Calculated properties

Within revPBE, CaWO<sub>4</sub> (I4<sub>1</sub>/a) is found to have a cell parameter a of 5.367 angstrom and a unit cell dimension c of 11.717 angstrom. Experiment gives CaWO4 (I41/a) a = 5.242, c = 11.372 Å (scheelite, 298 K, X-ray diffraction).
Within HSEsol, rock-salt EuSe (Fm-3m) (remark: of the electrons alone, at long wavelengths) is found to have a refr. index of 2.60 and a double refraction of 0.000. When EuSe (Fm-3m) is measured, the refractive index is 2.43 (cubic, at 4f-5d absorption edge).
Within optB86b-vdW, K2AgIn3Se6 (C2/c) is found to have a cell parameter a of 11.718 angstrom, a b-axis lattice constant of 11.714 angstrom, a unit cell dimension c of 21.390 angstrom and an interaxial angle β of 98.14 °.
Within revPBE+D3, wurtzite ZnO (P63mc) (remark: without LO-TO splitting) is found to have a top zone-centre optical mode of 527 cm^-1. In the lab, it shows a highest zone-centre phonon of 551.7 cm⁻¹ (single crystal, 10 K, inelastic neutron scattering).
alpha-LiZnPO<sub>4</sub> was studied in r2SCANh, where its mean atomic volume equals 11.9 A^3/atom. When it is measured, the volume is 11.97 Å³/atom (diffraction).
chalcostibite CuSbS<sub>2</sub> was studied in rev-vdW-DF2, where its calculated energy band gap equals 0.74 eV. In experiments on CuSbS2 (Pnma), the band gap is 1.5 eV (approximate).
Within B3LYP, delafossite CuFeO<sub>2</sub> (R-3m) is found to have a calculated smallest direct gap of 2.23 eV.
alpha-Li<sub>3</sub>BO<sub>3</sub> was studied in HSEsol, where its E<sub>form</sub> equals -2.38 eV per atom.